Computed values

- MgMn2Fe2P4O16 (Pm): r2SCAN+U d ln μ/d ln V of the magnetic moment μ -0.19, bulk modulus under hydrostatic loading 56.7 GPa
- Ti2AgIn4 (I4/mmm): r2SCAN meta-GGA d ln μ/d ln V of the magnetic moment μ 2.10, bulk modulus under hydrostatic loading 75.8 GPa
- GaCu2SrS4 (I-42m): r2SCAN meta-GGA d ln μ/d ln V of the magnetic moment μ 1.48, bulk modulus under hydrostatic loading 61.6 GPa
- elemental iron (R-3m): r2SCAN meta-GGA d ln μ/d ln V of the magnetic moment μ 0.61, bulk modulus under hydrostatic loading 151 GPa [expt.: Fe (Im-3m): bulk modulus = 168 GPa]